First-principles data

| Formula | Symmetry | Case | Functional | Remark | Result | experiment |
|---|---|---|---|---|---|---|
| TiV$_3$C$_2$N$_2$ | P$\bar{6}$m2 | - | GGA-PBEsol | - | electronic density of states near the Fermi level (within about 0.2 eV) 0.743 states/eV per atom; spin polarization P close to the Fermi level 30.58 %; maximum local spin moment 0.381 μB | - |
| Ge$_4$SiC | P3m1 | -3% biaxial strain in the (0001) plane, other dimensions held | SG4 | - | electronic density of states near the Fermi level (within about 0.2 eV) 0.250 states/eV per atom; strain energy per atom 19.96 meV/atom; average in-plane stress (tensile positive) -5.655 GPa | - |
| CuTi$_4$Al$_5$ | P4/mmm | +0.75% shear strain between [001] and [110] | r²SCAN+D3(BJ)-ATM | - | electronic density of states near the Fermi level (within about 0.2 eV) 0.648 states/eV per atom; strain energy per atom 0.344 meV/atom; τ 0.963 GPa | - |
| In2O | Imma | - | LAK | - | electronic density of states near the Fermi level (within about 0.2 eV) 0.246 states/eV per atom | - |
| Fe$_3$In | P6$_3$/mmc | spins up-up-down | LDA | - | electronic density of states near the Fermi level (within about 0.2 eV) 1.551 states/eV per atom; spin polarization P close to the Fermi level 5.05 %; maximum local spin moment 2.147 μB; energy relative to the FM-initialized state 244.0 meV per Fe atom | - |
| Co2NiCuAl4 | Pmm2 | - | r²SCAN | - | electronic density of states near the Fermi level (within about 0.2 eV) 0.336 states/eV per atom; VRH shear modulus G 100.4 GPa; Hill Young's modulus E$_H$ 253.2 GPa; Poisson's ratio from the Hill-averaged bulk and shear moduli 0.261; isotropic aggregate V$_P$ 7.107 km/s; transverse elastic wave velocity in the polycrystal 4.043 km/s | - |
| ZrCo2As2 | P-3m1 | on the lattice of ZrCo2P2 | GGA-PBEsol | doubtful: the average over energy may be far from the value at the Fermi level itself, and can even change the other way | electronic density of states near the Fermi level (within about 0.2 eV) 0.809 states/eV per atom | - |
| Mo$_2$IrO$_6$ | P$\bar{3}$m1 | - | r²SCAN+rVV10 | not the ground state | electronic density of states near the Fermi level (within about 0.2 eV) 0.161 states/eV per atom; spin polarization P close to the Fermi level -13.73 %; maximum local spin moment 1.782 μB | - |
| NbPd2Au | R-3m | on the lattice of VPd2Au | WC | - | electronic density of states near the Fermi level (within about 0.2 eV) 0.694 states/eV per atom; mean Fermi speed 5.603 10⁵ m/s | - |
| GeSbTe$_3$ | R3m | +3% biaxial strain in the (0001) plane | vdW-DF2 | - | electronic density of states near the Fermi level (within about 0.2 eV) 0.702 states/eV per atom | - |
| ZnPd$_3$ | P6$_3$/mmc | on the lattice of MnPd3 | r²SCAN+rVV10 | - | electronic density of states near the Fermi level (within about 0.2 eV) 0.973 states/eV per atom | - |
| MgPd$_3$ | Pmmn | at 12 GPa | vdW-DF3-opt1 | - | electronic density of states near the Fermi level (within about 0.2 eV) 0.710 states/eV per atom | - |
| YGaSnSi | P4/mmm | - | GGA-PBEsol | - | electronic density of states near the Fermi level (within about 0.2 eV) 0.408 states/eV per atom | - |
| MgZnLa2In2 | Immm | - | SOGGA | - | electronic density of states near the Fermi level (within about 0.2 eV) 1.010 states/eV per atom | - |
| BaCu2O3 | Cmmm | +1% biaxial strain in the (001) plane, other dimensions held | HSE | - | electronic density of states near the Fermi level (within about 0.2 eV) 0.187 states/eV per atom | - |
| TlIrCrO$_6$ | P312 | - | BLYP | doubtful | electronic density of states near the Fermi level (within about 0.2 eV) 0.659 states/eV per atom; spin polarization P close to the Fermi level 19.17 %; maximum local spin moment 1.869 μB | - |
| L12 Ni3Sn | Pm-3m | +2.4% uniaxial strain along [001], other dimensions held | GGA-PBEsol | doubtful: the average over energy may be far from the value at the Fermi level itself, and can even change the other way | electronic density of states near the Fermi level (within about 0.2 eV) 0.717 states/eV per atom | - |
| Hf$_3$SiO | Cmcm | - | BEEF-vdW | - | electronic density of states near the Fermi level (within about 0.2 eV) 0.290 states/eV per atom | - |
| Ti$_2$Ni$_4$ZnAl | P$\bar{3}$m1 | -1.2% uniaxial strain along [1-100] | HISS | - | electronic density of states near the Fermi level (within about 0.2 eV) 0.581 states/eV per atom; strain energy per atom 0.903 meV/atom; uniaxial normal stress (compression negative) -1.921 GPa | - |
| ZrV$_2$C | Cmcm | -1.2% biaxial strain in the (010) plane | GGA-PBEsol | - | electronic density of states near the Fermi level (within about 0.2 eV) 0.741 states/eV per atom; strain energy per atom 4.826 meV/atom; average in-plane stress (tensile positive) -5.071 GPa | - |
| Ni$_2$Cu$_2$InSn | P$\bar{6}$m2 | - | GGA-PBEsol | - | electronic density of states near the Fermi level (within about 0.2 eV) 0.344 states/eV per atom; VRH shear modulus G 24.45 GPa; Hill Young's modulus E$_H$ 69.41 GPa; elastic stiffness c11 195.9 GPa; elastic stiffness c12 183.6 GPa; elastic stiffness c13 62.91 GPa | - |
| Hf$_3$InP | Cmcm | +0.8% uniaxial strain along [010] | HSE | - | electronic density of states near the Fermi level (within about 0.2 eV) 0.512 states/eV per atom | - |
| Ag$_3$Cu$_5$ | P2/m | -1.5% biaxial strain in the (001) plane | LDA | doubtful: the k-mesh, or the interpolation on it, may be too coarse | electronic density of states near the Fermi level (within about 0.2 eV) 0.294 states/eV per atom | - |
| lanthanum orthoferrite | R$\bar{3}$c | - | GGA-PBEsol | - | electronic density of states near the Fermi level (within about 0.2 eV) 0.550 states/eV per atom; spin polarization P close to the Fermi level -64.03 %; maximum local spin moment 2.593 μB | LaFeO3 (Pnma): ordered moment = 4 μB (for Fe, 290 K, neutron powder diffraction) |